First-principles data

When CdHgSe2 [P-4m2] (on the lattice of CdHgS2) is calculated with HSEsol, the theoretical electronic band gap is 0.81 eV.
Experiment gives ScNbO4 (monoclinic wolframite-type, P2/c) a band gap of 4.8 eV (powder, UV-vis diffuse reflectance). When ScNbO4 [Pmn21] is calculated with HSE06, the theoretical electronic band gap is 3.88 eV.